SOGGA gives TiSnTe4 (P2221) a volume of 28.8 Å³/atom.
SCAN+rVV10 predicts that Rb2ZnCl2Br2 (I4/mmm) has a volume of 29.2 Å³/atom.
hybrid DFT (HSE06) predicts that MgZr2Ir3 (P4/mmm) has a volume of 16.8 Å³/atom.
vdW-DF gives CdSiN2 (I-42d) (under 20 GPa) a volume of 11.3 Å³/atom.
DFT (PBEsol) gives CrN (P63mc) a volume of 7.9 Å³/atom. As measured, CrN (Fm-3m) has a volume of 8.92 Å³/atom (diffraction).
DFT (r2SCAN) predicts that Si3Se4 (Pbam) has a volume of 23.2 Å³/atom.
DFT (PBEsol) gives ThTlInF6 (P-6) a volume of 17.0 Å³/atom.
BLYP predicts that copper thiophosphate (Cu3PS4) (P-43m) has a volume of 19.3 Å³/atom. As measured, Cu3PS4 (Pmn21) has a volume of 17.52 Å³/atom (diffraction).
MACE-MPA-0 (machine-learned potential) predicts that C15 ZrCo2 (Fd-3m) has a volume of 13.9 Å³/atom. In the lab, ZrCo2 (Fd-3m) shows a volume of 13.89 Å³/atom (diffraction).
DFT (r2SCAN) predicts that Mg2YNbO6 (R3) has a volume of 11.6 Å³/atom.
DFT (PBEsol) predicts that Li2BaGeSe2S2 (Fmm2) has a volume of 23.3 Å³/atom.
DFT (r2SCAN) gives ordered Mg0.75Zn0.25O (Pm-3m) (under 15 GPa) a volume of 8.7 Å³/atom.
GFN1-xTB (tight binding) gives ordered In0.5Ga0.5N (P-4m2) a volume of 14.8 Å³/atom.
optB86b-vdW predicts that GeSH2 (Cm) has a volume of 19.3 Å³/atom.
DFT (PBEsol) predicts that Ca2Zn3Se3TeS (Cm) has a volume of 24.8 Å³/atom.
DFT-LDA predicts that ZrNi2Si2 (I4/mmm) has a volume of 13.2 Å³/atom. When it is measured, the volume is 13.61 Å³/atom (diffraction).